Calculations on Sn<sub>2</sub>La<sub>2</sub>O<sub>7</sub> (Fd-3m) with DFT (PBEsol) yield a theoretical band gap of 2.83 eV. As measured, it has an optical gap of 3.93 eV (cubic, hydrothermal powder, 13 nm crystallites, from absorption edge, UV-vis diffuse reflectance).
With DFT (PBE), we obtain for Au<sub>2</sub>BaO<sub>4</sub> (I4<sub>1</sub>/a) (remark: doubtful) a hole mass (harmonic mean over directions) of 2.215 m_e.
Calculations on Al3AsSb2 (P3m1) (-2% biaxial strain in the (10-10) plane) with GW (G0W0 from PBE) yield a theoretical smallest direct gap of 1.029 eV.
With DFT (PBE), we obtain for Zr<sub>2</sub>PbBaO<sub>6</sub> (P4/mmm) (-1% isotropic strain within the (001) plane) (remark: doubtful) a hole mass (harmonic mean over directions) of 1.571 m_e.
With DFT (r2SCAN), we obtain for ZrK<sub>4</sub>CO<sub>6</sub> (Imm2) a formation energy of -2.17 eV/atom.
With DFT (PBEsol), we obtain for Sb2O4Se (C2/m) (at 6 GPa) a volume of 20.2 Å³/atom.
With DFT (r2SCAN), we obtain for Sn<sub>3</sub>HfO<sub>8</sub> (Cmmm) (3 GPa) a longest distance from Hf to its first shell of neighbours of 2.192 Å and a change in volume of -1.220 %.
Calculations on Cd2SSe (P-4m2) with Stillinger-Weber (force field) yield a shear modulus (Hill average) of 35.94 GPa, a Young's modulus (Hill average) of 89.14 GPa, an elastic constant C11 of 107.6 GPa, an elastic constant C12 of 26.48 GPa, an elastic constant C13 of 37.36 GPa and an elastic constant C33 of 96.96 GPa.
Calculations on GaPtMn (P6<sub>3</sub>/mmc) with DFT (PBEsol) yield a lattice constant a of 4.295 Å, a lattice constant c of 5.334 Å, a density of 12.46 g/cm³, a mean distance to the nearest neighbour of 2.542 Å, a shortest distance from Mn to its first shell of neighbours of 2.667 Å and a longest distance from Mn to its first shell of neighbours of 2.816 Å. When it is measured, a = 4.331, c = 5.574 Å (300 K, neutron powder diffraction).
With DFT (PBE), we obtain for a sheet of CoIrCl6 (+2.25% biaxial strain in its plane) an electron affinity of 5.45 eV.
With r2SCAN+D3(BJ), we obtain for BiI (Fm-3m) a density of states within about 0.2 eV of the Fermi level of 0.819 states/eV per atom, a mean Fermi velocity of 10.82 10⁵ m/s and an energy relative to the C2/m structure of 668.0 meV/atom.
With DFT (PBE), we obtain for SrAgOF (P4/nmm) (at 4 GPa) a volume of 15.2 Å³/atom.